Experimentally, unstrained Ni (Fm-3m) has an ordered moment of 0.62 μB (for Ni, neutron scattering). Within DFT-r2SCAN, Ni (Fm-3m) (+1.5% uniaxial strain along [111], other dimensions held) is found to have a density of states within about 0.2 eV of the Fermi level of 1.323 states/eV per atom, a mean Fermi velocity of 3.330 10⁵ m/s, a spin polarisation near the Fermi level of -78.12 %, a largest spin moment on one atom of 0.742 μB, an energy relative to the unstrained cell of 2.669 meV/atom and a uniaxial stress, positive in tension of 5.786 GPa. Within DFT-PBEsol, ZrTi5O8 (Cmmm) is found to have a density of states within about 0.4 eV of the Fermi level of 0.385 states/eV per atom. InHBr₂ (I4/mcm) was studied in RPA@r2SCAN, where its formation energy equals -0.5 eV per atom. UPd₂Si₂ (I4/mmm) (biaxially strained by +1.2% in the (001) plane) was studied in LDA+SOC, where its net magnetic moment equals 0.0 μB per atom. Within DFT-r2SCAN, ordered Hf₀.₅Ti₀.₅Ag₅ (I4/mmm) (ε_[001] = +1%, uniaxial) is found to have a volume of 18 Å³ per atom. Within MACE-MPA-0 (machine-learned potential), Cu2ScIn5P4S4 (I-42m) (remark: without LO-TO splitting) is found to have a highest zone-center phonon frequency of 307 cm⁻¹. Within HSE06+D3, C₈H₆O₄S₂W (P1̄) (external pressure of 1 GPa) is found to have a theoretical band gap of 2.5 eV. Experiment gives S (octahedral (orthorhombic), Fddd) a density of 2.07 g/cm³ (273 K). Within rev-vdW-DF2, S (sulfur) (C222₁) is found to have a lattice constant a of 5.154 Å, a lattice constant b of 8.173 Å, a lattice constant c of 4.575 Å, a density of 2.210 g/cm³ and a mean distance to the nearest neighbour of 1.970 Å. Ti₅Ir₃ (Im3̄m) was studied in DFT-PBEsol, where its theoretical band gap equals 0.0 eV. Cu₄PdSn (C2) was studied in DFT-r2SCAN, where its mean distance from the Pd site to its 12 nearest neighbours equals 2.688 Å. Cu₂MoSe₄ (Ama2) was studied in DFT-HSE06, where its theoretical band gap equals 0.0 eV. Within rVV10, CoSn₂ (cobalt distannide) (I4/mcm) is found to have a density of states within about 0.2 eV of the Fermi level of 0.508 states/eV per atom. I₂Br (C2) (ε_[100] = -1%, uniaxial) was studied in GLLB-SC (remark: doubtful), where its hole mass (harmonic mean over directions) equals 1.025 m_e. Ge₅CdSe₄Te₂ (Pmm2) was studied in DFT-r2SCAN, where its density equals 5.960 g/cm³, its mean distance to the nearest neighbour equals 2.837 Å, its lattice constant a equals 3.724 Å, its lattice constant b equals 11.87 Å, its lattice constant c equals 6.599 Å and its mean distance from the Cd site to its 6 nearest neighbours equals 2.991 Å. Within DFT-r2SCAN, ordered Zr₀.₅Ti₀.₅Co (Fm3̄m) ((111) in-plane biaxial strain of -2.4%, no out-of-plane cell relaxation) is found to have a density of states within about 0.2 eV of the Fermi level of 0.600 states/eV per atom, a mean Fermi velocity of 3.532 10⁵ m/s, a spin polarisation near the Fermi level of 56.66 %, a largest spin moment on one atom of 1.351 μB and a mean in-plane stress, positive in tension of -8.626 GPa. CdGd₃O (R3̄m) (ε_[0001] = -1%, uniaxial) was studied in DFT-r2SCAN, where its density of states within about 0.4 eV of the Fermi level equals 0.647 states/eV per atom, its largest spin moment on one atom equals 7.105 μB, its energy relative to the unstrained cell equals 0.788 meV/atom and its uniaxial stress, positive in tension equals -1.128 GPa. U₂CoS₅ (C2/c) (biaxially strained by +3% in the (001) plane) was studied in DFT-r2SCAN, where its net magnetic moment equals 0.6 μB per atom. Cs2AgSbF6 (Fm-3m) (on the lattice of Cs2KSbF6) was studied in PBE0, where its onset of strong absorption (10 per μm) equals 4.899 eV, its reflectance at 589 nm equals 5.939 %, its refractive index at 589 nm equals 1.645, its extinction coefficient at 589 nm equals 0.000, its refractive index at 193 nm equals 1.775 and its extinction coefficient at 193 nm equals 0.763. Within DFT-r2SCAN, Au₃Ag₄Co₂In₃ (P3m1) is found to have a density of 11.51 g/cm³, a mean distance to the nearest neighbour of 2.815 Å, a lattice constant a of 3.022 Å, a lattice constant c of 27.07 Å and a mean distance from the Co site to its 12 nearest neighbours of 2.869 Å. C₂₂H₁₈O₂ (P1̄) (external pressure of 4 GPa) was studied in DFT (LDA) (remark: doubtful), where its hole mass (harmonic mean over directions) equals 3.030 m_e. Within PET-OMat-S (machine-learned potential), ordered Sn₀.₅Ge₀.₅Si₂N₄ (I4̄) (remark: without LO-TO splitting) is found to have a highest zone-center phonon frequency of 934 cm⁻¹. Within DFT-PBEsol, TiNbPd4 (C2/m) (remark: without LO-TO splitting) is found to have a highest zone-center phonon frequency of 265 cm⁻¹. Within PET-MAD-S 1.6 (machine-learned potential), Lu₆Se₅ (C2/m) is found to have a volume of 23 Å³ per atom. A 2D slab of As₅P was studied in DFT-PBEsol, where its theoretical smallest direct gap equals 0.219 eV.